Simulation summary

Formula, Space group, System, Functional, Remark, V/N [Å³/atom], measured
Ga4Na, I4/mmm, "ε_[001] = -0.5%, uniaxial", GGA-PBEsol, -, 20, unstrained Ga4Na (I4/mmm): volume = 19.96 Å³/atom (diffraction)
TiTa2NbO8, Immm, +1% uniaxial strain along [100], GGA-PBEsol, -, 11, -
calcium peroxide, I4/mmm, -, GGA-PBE, -, 13, -
MgPb, Pmma, -, EAM (force field), doubtful: it relaxed to a cell whose proportions differ from the given one's by over 8%, 26, -
Ca2CoF6, Cmce, -, PBE+U, -, 13, -
Ag9BiInSn, Amm2, "ε_[100] = -0.75%, uniaxial", MACE-MPA-0 (machine-learned potential), -, 20, -
GaIn2Sb3, Imm2, "ε_[010] = -4.5%, uniaxial", PET-MAD-S 1.6 (machine-learned potential), -, 32, -
ordered Cd0.5Hg0.5Te, R3m, "ε_[1-100] = -1%, uniaxial", DFT-LDA, -, 34, -